Computed values

MACE-MPA-0 (machine-learned potential) predicts that Bi2La8Sb5Si (Ibam, No. 72) (close pair) has a pair interaction energy E_int (negative values indicate attraction) of -0.035 eV.

r²SCAN gives the (101) surface plane of sodium iron phosphide NaFeP (P4/nmm, No. 129) (9.8 Å film) a surface energy σ of 0.99 J/m2.

r²SCAN predicts that a neutral cobalt-on-nickel antisite (Co_Ni) (site 4 of 7) in Co-Pd-Ni compound CoPdNi10 (Imm2, No. 44) (36-atom cell) has a DOS within ~0.4 eV of E_F of 1.272 states/eV per atom, a spin polarisation of the electronic states near the Fermi level of -76.60 %, a cell spin magnetic moment of 29.69 μB and a largest single-site spin moment (m_max) of 2.074 μB.

HSE06 predicts that the (11-20) surface plane of Ca-Pt-Ga compound CaPtGa (P-6m2, No. 187) (10.7 Å film) (remark: doubtful: it includes the strain energy of another functional's geometry) has a surface energy σ of 1.04 J/m2.

HISS predicts that the magnesium cyanamide (010) surface (Pnma, No. 62) (4.9 Å film) has a calculated smallest direct gap of 4.860 eV.

HSE06 predicts that the GeMo3Si5 (010) surface (Imm2, No. 44) (14.4 Å film) has a calculated band gap of 0.00 eV.

GGA-PBEsol predicts that Bi4BrCa4Cl2IO8 (Cm, No. 8) has a formation energy per atom of -2.04 eV/atom.

HSE06 predicts that a neutral cobalt vacancy (V_Co) in iron cobalt arsenide FeCoAs4 (P2/m, No. 10) (24-atom cell) has a DOS within ~0.4 eV of E_F of 0.161 states/eV per atom, a spin polarisation of the electronic states near the Fermi level of 13.96 %, a cell spin magnetic moment of 4.172 μB and a largest single-site spin moment (m_max) of 1.157 μB.

HSE06 gives the MgZn2-type EuMg2 (10-10) surface (5.4 Å film) a calculated band gap of 0.00 eV.

PBE0 gives CN (Pnnm, No. 58) a calculated maximum gap around the Fermi energy of 6.139 eV and a calculated HOMO-LUMO gap of 6.139 eV.

HSE06 gives the AsIn2P (010) surface (Cm, No. 8) (10.6 Å film) an IP of 5.42 eV.

HSE06+D3 gives AsS2 (P2_1, No. 4) a length of lattice vector a of 7.247 angstrom, a b lattice parameter of 10.22 angstrom, a unit cell dimension c of 8.042 angstrom and a conventional unit-cell parameter β of 106.5 deg. When it is measured, a = 7.916, b = 9.937, c = 7.118 Å (on the paper's own axes).

r2SCAN+D3(BJ)+SOC predicts that a tin-for-titanium substitution (Sn_Ti) (7-fold site) in titanium selenide Ti5Se4 (I4/m, No. 87) (1 in 15) (remark: doubtful: it includes the strain energy of another functional's geometry) has a ΔE_sub of 3.23 eV.

GGA-PBEsol predicts that the (11-20) surface of AgGaTe2 (R3m) (11.1 Å film) has an IP of 4.78 eV.

SG4 gives the Ge5S2Se2Te (010) surface (Cm, No. 8) (3.9 Å film) an electron affinity χ of 3.81 eV.

AM05 predicts that the La3NPSb (001) surface (P2_1/m, No. 11) (9.2 Å film) has a work function φ of 2.45 eV.

MACE-MPA-0 (machine-learned potential) gives the Sr-Y-Au-Al compound SrYAu2Al2 (Pmn2_1, No. 31) a Voigt–Reuss–Hill shear modulus of 26.05 GPa, an E_VRH of 68.58 GPa, a maximum zone-centre phonon frequency ω_max of the modelled cell of 242.8 cm^-1, an enthalpy of mixing ΔH_mix from the Pnma end members SrAuAl and YAuAl of 37.24 meV atom⁻¹, a ν (Hill average) of 0.316 and a longitudinal sound velocity v_l (polycrystalline) of 3.551 km/s.

r²SCAN predicts that a gold-for-cobalt substitution (Au_Co) (site 1 of 3) in hafnium cobalt boride Hf2Co5B4 (Fmmm, No. 69) (1 in 15) has a length of lattice vector a of 4.913 angstrom, a b lattice parameter of 8.803 angstrom, a unit cell dimension c of 10.75 angstrom, a ⟨d⟩ from the doped site to its 4 NNs of 2.124 angstrom and a relative change in volume per atom of 3.267 %.

r2SCAN-L gives the (101) surface plane of Ca-Pd-Au compound CaPd2Au4 (I4/mmm, No. 139) (12.7 Å film) a work function φ of 4.82 eV.

GGA-PBEsol predicts that GeMn16Si (C2/m, No. 12) has a DOS within ~0.4 eV of E_F of 1.244 states/eV per atom, a Voigt–Reuss–Hill shear modulus of 107.1 GPa, an E_VRH of 285.2 GPa, a maximum zone-centre phonon frequency ω_max of the modelled cell of 354.8 cm^-1, an enthalpy of mixing ΔH_mix from the I4/mmm end members Mn8Si and Mn8Ge of 0.952 meV atom⁻¹ and a ν (Hill average) of 0.331.

PET-OMat-S (machine-learned potential) gives a manganese-for-cobalt substitution (Mn_Co) in cobalt distannide (I4/mcm, No. 140) (1 in 8) a ΔE_sub of 0.22 eV.

LDA gives a neutral hafnium vacancy (V_Hf) (next to 3 S, 2 Se and 1 Te) in Hf3S2SeTe3 (Cm, No. 8) (27-atom cell) (remark: doubtful: the cell, or its vacuum, may be too small for this result) a DOS within ~0.4 eV of E_F of 0.093 states/eV per atom.

HSE06 gives the (110) surface of HfPdCuGa (F-43m) (8.8 Å film) a DOS within ~0.2 eV of E_F of 0.419 states/eV per atom.

vdW-DF-C09 gives the (10-11) surface plane of Ag-Al compound Ag5Al2 (R-3m, No. 166) (10.0 Å film) (remark: doubtful: it includes the strain energy of another functional's geometry) a surface energy σ of 1.36 J/m2.

GGA-PBEsol gives the (100) surface plane of Co-Pt-Ni compound CoPt4Ni4 (I4/mmm, No. 139) (4.0 Å film) a work function φ of 5.03 eV.

r²SCAN predicts that Ga6P3As2Sb (Cm) has a length of lattice vector a of 13.23 angstrom, a b lattice parameter of 3.987 angstrom and a unit cell dimension c of 11.27 angstrom.

PET-OMAD-S (machine-learned potential) gives the hafnium titanium telluride Hf2TiTe6 (R-3, No. 148) (remark: doubtful: it includes the strain energy of another functional's geometry) a formation energy per atom of -0.77 eV/atom.

r2SCAN+rVV10 predicts that a gold-for-tin substitution (Au_Sn) in strontium orthostannate (P4_2/ncm, No. 138) (1 in 4) has a cell spin magnetic moment of 1 μB and a largest single-site spin moment (m_max) of 0.391 μB.

r²SCAN gives the (100) surface of Ba2Ca2SbBiS (I4mm) (10.4 Å film) a surface energy σ of 0.56 J/m2.

r2SCAN+SOC predicts that Ga13CN (R3m) (remark: doubtful: the cell and its end members may not have kept one structure) has an enthalpy of mixing ΔH_mix from the R-3m end members Ga13C2 and Ga13N2 of -17.32 meV atom⁻¹.

r²SCAN gives MgSe2Te2Zn3 (Cmm2, No. 35) a calculated band gap of 1.64 eV.

r2SCAN+D3(BJ) gives the (11-20) surface plane of Rh-Cu-Al compound RhCu3Al6 (P3m1, No. 156) (8.3 Å film) (remark: doubtful: it includes the strain energy of another functional's geometry) a surface energy σ of 1.72 J/m2.